First-principles data

Calculations on the (0001) surface of alpha-quartz SiO2 (space group P3221) (10.9 Å film) with rSCAN yield an ionisation energy of 8.75 eV. In the lab, SiO2 (amorphous) shows an ionisation energy of 9.4 eV.

With PBE0@PBE, we obtain for a sheet of HfSSe (space group P-3m1) (2 layers) (remark: doubtful) an ionisation energy of 6.48 eV.

With DFT (PBEsol), we obtain for a (11-20) slab of trigonal Ga3AsSb2 (space group P3m1, No. 156) (8.5 Å thin film) an ionisation energy of 4.69 eV.

With HSE06 hybrid DFT, we obtain for a two-dimensional structure of rucklidgeite (PbBi2Te4) (space group R-3m, No. 166) (layer count 1) an ionisation energy of 5.69 eV.

With r2SCAN+rVV10, we obtain for a two-dimensional structure of monoclinic W2CrMoO12 (space group Cm, No. 8) (number of layers: 2) (remark: doubtful) an ionisation energy of 7.59 eV.

Calculations on a (10-10) slab of wurtzite boron phosphide (space group P63mc, No. 186) (8.3 Å thin film) with DFT (PBEsol) yield an ionisation energy of 5.11 eV.

With DFT (PBEsol), we obtain for a (11-20) slab of rhombohedral AlBN2 (space group R3m, No. 160) (5.7 Å thin film) an ionisation energy of 5.33 eV.

With r2SCAN meta-GGA, we obtain for a (1 1 0) slab of CdTe (cadmium telluride) (13.8 Å thin film) an ionisation energy of 5.50 eV. As measured, the (110) surface of CdTe (F-43m) has an ionisation energy of 5.8 eV ((110) face).

Calculations on a (11-20) slab of trigonal ordered Mg0.5Zn0.5O (space group P3m1, No. 156) (9.9 Å thin film) with PBE+D3(BJ) yield an ionisation energy of 5.78 eV.

With HSE06@PBE, we obtain for a two-dimensional structure of monoclinic ordered Bi2S1.5Se1.5 (space group C2/m, No. 12) (number of layers: 2) an ionisation energy of 5.96 eV.

With DFT (PBE), we obtain for a (11-20) slab of rhombohedral PbCdSeTe (space group R3m, No. 160) (6.5 Å thin film) an ionisation energy of 4.96 eV.

Calculations on the (100) surface of BVS4 (space group I-4) (10.1 Å film) with DFT (PBE) yield an ionisation energy of 5.23 eV.

With DFT (PBE), we obtain for a (11-20) slab of rhombohedral Pb4SnSe3Te2 (space group R3m, No. 160) (8.9 Å thin film) an ionisation energy of 4.70 eV.

Calculations on a (10-10) slab of GaN (gallium nitride) (8.3 Å thin film) with HSE06@PBE yield an ionisation energy of 6.54 eV. In the lab, GaN (P63mc) shows an ionisation energy of 7.5 eV (p-type; sum of electron affinity and band gap).

Calculations on a (1 0 0) slab of tetragonal Sr2TiSnO6 (space group I4/m, No. 87) (5.6 Å thin film) with DFT (PBEsol) yield an ionisation energy of 5.52 eV.

Calculations on the (11-20) surface of In3P2Sb (space group P3m1) (4.4 Å film) with DFT-LDA yield an ionisation energy of 5.40 eV.

With PW91, we obtain for a (1 0 0) slab of tetragonal In2GaAs3 (space group I-4m2, No. 119) (6.3 Å thin film) an ionisation energy of 4.88 eV.

Calculations on a (1 1 0) slab of ZnTe (zinc telluride) (8.6 Å thin film) with DFT (PBEsol) yield an ionisation energy of 5.17 eV. In experiments on it, the ionisation energy is 5.75 eV ((110) face).

Calculations on P_Te in a sheet of PtTe2 (platinum ditelluride) (x_P = 7.14%) with r2SCAN meta-GGA yield an ionisation energy of 4.84 eV.

With HSE06@PBE, we obtain for the (010) surface of H-LaBO3 (space group P21/m) (10.3 Å film) an ionisation energy of 7.62 eV.

With PBE+D3(BJ), we obtain for a two-dimensional structure of orthorhombic SnO (tin monoxide) (space group Pmn21, No. 31) (number of layers: 4) an ionisation energy of 4.88 eV. In experiments on SnO (P4/nmm), the ionisation energy is 4.65 eV (film, p-type, measured in air, photoelectron spectroscopy in air).

Calculations on a two-dimensional structure of monoclinic ordered Hf0.5Zr0.5Se2 (space group C2/m, No. 12) (layer count 1) with HSE06 hybrid DFT yield an ionisation energy of 5.99 eV.

Calculations on the (100) surface of In5P3Sb2 (space group Imm2) (4.3 Å film) with PBEsol+D3(BJ) yield an ionisation energy of 5.10 eV.

With DFT (PBE), we obtain for a (1 0 0) slab of orthorhombic AgCuAs2Te2 (space group Pmn21, No. 31) (6.5 Å thin film) an ionisation energy of 4.68 eV.